Calculated properties

(100) tetragonal RuSrSb2 surface (P4/nmm), 4.4 Å film; r2SCAN meta-GGA; EA: 4.03 eV
UAuSn (P63/mmc); DFT (PBEsol); unit-cell edge length a: 5.022 Å; unit-cell parameter c: 5.764 Å; theoretical density: 14.61 g/cm3; average nearest-neighbor distance ⟨dNN⟩: 2.882 Å; shortest interatomic distance: 2.882 Å [experiment: a = 4.717, c = 7.208 Å (CaIn2 type)]
ZnTe (P6422), (11-20) surface, 11.4 Å film; r2SCAN meta-GGA; calculated band gap: 0.75 eV [experiment: bulk ZnTe (F-43m): band gap 2.26 eV]
tetragonal Zn2Pd5La2 (P4/mmm), neutral La vacancy defect (Vac_La) (16-fold site), 36-atom cell, from the pure elements; r2SCAN meta-GGA (remark: doubtful); formation energy: 3.58 eV
orthorhombic CuPt4La2Si3 (C222), Ge on the Si site (Ge_Si) (5-fold site), 1 in 9; N12; DOS near EF (about ±0.4 eV): 0.559 states/eV per atom
Nb2CoNi3 (P63/mmc); DFT (PBEsol); unit-cell edge length a: 4.718 Å; unit-cell parameter c: 7.753 Å; theoretical density: 9.351 g/cm3; average nearest-neighbor distance ⟨dNN⟩: 2.484 Å; shortest interatomic distance: 2.344 Å
hexagonal Hf2GeSb (P6_3/mmc), Bi on the Ge site (Bi_Ge), 1 in 8; DFT (PBEsol); DOS near EF (about ±0.4 eV): 0.465 states/eV per atom
(11-20) rhombohedral HgNa4P2 surface (R-3m), 5.0 Å film; HSE06@PBE; EA: 2.00 eV
rhombohedral Fe17Y2N3, neutral Fe vacancy defect (Vac_Fe) (site 2 of 4), 44-atom cell, from the pure elements; SevenNet-0 (machine-learned potential); formation energy: 1.13 eV
(100) tetragonal SnAg2Y2 surface (P4/mbm), 7.6 Å film; HSE06 hybrid DFT; calculated band gap: 0.00 eV
tetragonal AgPt2Mo (P4/mmm); OFR2 (remark: doubtful: it includes the strain energy of another functional's geometry); enthalpy of formation: -0.24 eV atom⁻¹
rhombohedral Ti3WZrC5 (R3m), neutral antisite W on the Zr sublattice (W_Zr), 40-atom cell; optB86b-vdW; DOS near EF (about ±0.4 eV): 0.309 states/eV per atom
CoCuInBi (Pmc21), (010) surface, 5.5 Å film; DFT (PBEsol); average nearest-neighbor distance ⟨dNN⟩: 2.551 Å; film thickness (nucleus to nucleus): 4.201 Å; shortest interatomic distance: 2.508 Å
CuC4N3 (Ima2); SevenNet-0+D3(BJ) (machine-learned potential) (remark: doubtful: it relaxed to a cell whose proportions differ from the given one's by over 8%); enthalpy of formation: 0.36 eV atom⁻¹
(110) orthorhombic Ni2Nb surface (Cmcm), 7.7 Å film; optB86b-vdW (remark: doubtful: it includes the strain energy of another functional's geometry); surface energy per unit area: 2.53 J/m^2
tetragonal Al5Ag (P4/mmm), Sn on the Al site (Sn_Al) (site 1 of 3), 1 in 20; AM05 (remark: doubtful: it includes the strain energy of another functional's geometry); substitutional energy: 0.59 eV
Pt9Pd2Au (P4/mmm); r2SCAN meta-GGA; unit-cell edge length a: 3.953 Å; unit-cell parameter c: 11.80 Å
(001) orthorhombic AuMg2Ba surface (Cmcm), 16.8 Å film; r2SCAN meta-GGA; DOS near EF (about ±0.2 eV): 0.527 states/eV per atom
La6Ag5Al, (010) film, about 8 Å thick ({110} on the underlying cubic axes); r2SCAN meta-GGA; calculated band gap: 0.00 eV
rhombohedral Cu2Co3 (R-3m); r2SCAN+rVV10; calculated band gap: 0.00 eV
Be3Zn4Te7 (R3m), neutral Be vacancy (site 2 of 3), 42-atom cell; r2SCAN meta-GGA; mean outward NN displacement Δr around the defect: 0.057 Å; largest atomic shift in the host crystal: 0.104 Å
(001) scheelite-type MoCaO4 surface (I4_1/a), 11.3 Å film; HSE06 hybrid DFT; calculated band gap: 4.79 eV [experiment: bulk MoCaO4 (tetragonal scheelite, I41/a): band gap 4.5 eV (single crystal, optical absorption)]
tetragonal GaPt9Hf2 (P4/mmm), neutral Pt vacancy defect (Vac_Pt) (site 1 of 4), 24-atom cell; DFT (PBEsol); DOS near EF (about ±0.4 eV): 0.392 states/eV per atom
MgTiZn (P4/nmm), (001) surface, 10.3 Å film; r2SCAN+D3(BJ); surface energy per unit area: 0.95 J/m^2